[rev-vdW-DF2] hexagonal WReS4 (No. 187): mean density of states in a window of roughly ±0.2 eV centred on E_F = 0.547 states/eV per atom, spin polarization ratio near the Fermi energy = 15.15 %, highest spin moment of any atom = 0.396 μ_B
[PBEsol] rhombohedral PbAl2HfO6 (No. 155): electron effective mass m* = 0.87 m_e
[PBE] cubic K2SiF6 (Fm-3m), -0.8% uniaxial strain along [001]: calculated direct band gap = 7.203 eV [measured: unstrained K2SiF6 (Fm-3m): optical gap = 9.6 eV (powder, 7.3 K, exciton peak in synchrotron VUV luminescence excitation spectrum)]
[LDA] Rb2SBr3I3 (R3m): volume per atom = 32 Å³/atom